When Pb5S2I6 (C2/m) is calculated with PBE, the volume is 39 Å³ per atom. In the lab, Pb5S2I6 (C2/m) shows a volume of 35.26 Å³/atom (diffraction).
We ran vdW-DF2 on sodium hydride (No. 225) and found that its theoretical band gap is 4.2 eV.
We ran HISS on beta-gallium(III) selenide (No. 9) (on the r2SCAN structure) and found that its theoretical band gap is 2.5 eV. Experimentally, it has a band gap of 2.04 eV (β, 77 K, indirect, electroabsorption).
We ran PBEsol on inverse Heusler GaCoFe2 and found that its volume is 11 Å³ per atom. When GaCoFe2 (Fm-3m) is measured, the volume is 11.99 Å³/atom (diffraction).
We ran r²SCAN0 on delta-cesium lead iodide (No. 62) and found that its lattice constant a is 10.622 Å, its lattice constant b is 4.832 Å and its lattice constant c is 17.987 Å. In experiments on it, a = 10.434, b = 4.79, c = 17.761 Å (293 K, diffraction, on the paper's own axes).
We ran B3LYP on half-Heusler BiPdGd and found that its elastic constant C33 is 117 GPa, its elastic constant C44 is 36.7 GPa and its elastic constant C66 is 36.7 GPa.
We ran r2SCAN on α-SnSe (Pnma) and found that its elastic constant C33 is 27.4 GPa, its elastic constant C44 is 29.2 GPa and its elastic constant C66 is 15.5 GPa.
When barium magnesium niobate (No. 164) is calculated with B3LYP, the volume is 14 Å³ per atom. In experiments on Ba3MgNb2O9 (P-3m1), the volume is 13.65 Å³/atom (diffraction).